Calculated properties

- monoclinic FeBi2F8 (C2/m, No. 12), +1% equibiaxial strain in (001): r²SCAN largest spin moment on one atom 3.536 μB, energy relative to the unstrained cell 0.957 meV/atom, mean in-plane stress, positive in tension 1.073 GPa
- monoclinic Ti2Co7 (C2/m, No. 12): PBEsol (remark: doubtful: it relaxed to a cell whose proportions differ from the given one's by over 8%) net moment 0.82 μB per atom
- orthorhombic Bi2SbSe4 (Imma, No. 74), at the lattice parameters of Bi2SbTe4: HSE06 computed band gap 0.00 eV
- tetragonal Ba3In2O6 (I4/mmm, No. 139), -0.8% equibiaxial strain in (001): r²SCAN volume 17.2 Å³ per atom [experiment: unstrained Ba3In2O6 (I4/mmm): volume 17.33 Å³/atom (diffraction)]
- rhombohedral Zn2HfGeO6 (R3, No. 146): HSE06 (remark: doubtful: it includes the strain energy of another functional's geometry) energy of formation -2.20 eV per atom
- tetragonal V2GaS4 (I41/amd, No. 141), under uniaxial strain of +2% in the [110] direction: PET-OMat-S (machine-learned potential) energy relative to the unstrained cell 2.028 meV/atom, uniaxial stress, positive in tension 1.796 GPa
- tetragonal HfMnPd6 (P4/mmm, No. 123): HSE06 (remark: doubtful: it includes the strain energy of another functional's geometry) energy of formation -0.79 eV per atom
- monoclinic Mg2Ni3O8 (C2/m, No. 12): HSE06 computed smallest direct gap 2.708 eV
- CaZn (Cmcm): LDA (remark: doubtful: it includes the strain energy of another functional's geometry) energy of formation -0.22 eV per atom
- Li3Bi (P63/mmc): mBEEF (remark: doubtful: it includes the strain energy of another functional's geometry) energy of formation -0.58 eV per atom [experiment: Li3Bi (Fm-3m): formation enthalpy -234 kJ/mol]
- rhombohedral Cd7Se3Te4 (R3m, No. 160), [1-100], [0001] shear strain component = +1.2%: r²SCAN computed band gap 0.59 eV
- triclinic Na6CrNi5O12 (P-1, No. 2): PBE+U net moment 0.33 μB per atom
- rhombohedral Ag2Zn3Tl3 (R32, No. 155): OFR2 computed band gap 0.00 eV
- TaVAl6 (Amm2): BEEF-vdW (remark: doubtful: it includes the strain energy of another functional's geometry) energy of formation -0.31 eV per atom
- tetragonal Mn4NbGa3 (I4/mmm, No. 139): PET-OMat-S (machine-learned potential) bulk modulus 145 GPa
- tetragonal Fe3B2 (P4/mbm, No. 127), at 6 GPa: PBEsol computed band gap 0.00 eV